Q: What does HSEsol give for CdHgSnGeAs4 in I-4?
A: The atomic volume is 26.0 Å³/atom.

Task: estimate the DFT (r2SCAN) result for Heusler TiFe2Sn in Fm-3m (remark: doubtful: the run may have ended in a false, metastable or unconverged electronic or spin state).
Answer: atomic volume 13.4 Å³/atom
Experimentally, it has a volume of 14.01 Å³/atom (diffraction).

Task: estimate the SevenNet-l3i5 (machine-learned potential) result for orthorhombic Ba2NiN2 in Fmmm, No. 69.
Answer: atomic volume 22.0 Å³/atom

Q: What does PET-OMAD-S (machine-learned potential) give for cuprite Cu2O?
A: The atomic volume is 12.6 Å³/atom.
Experimentally, it has a volume of 12.96 Å³/atom (diffraction).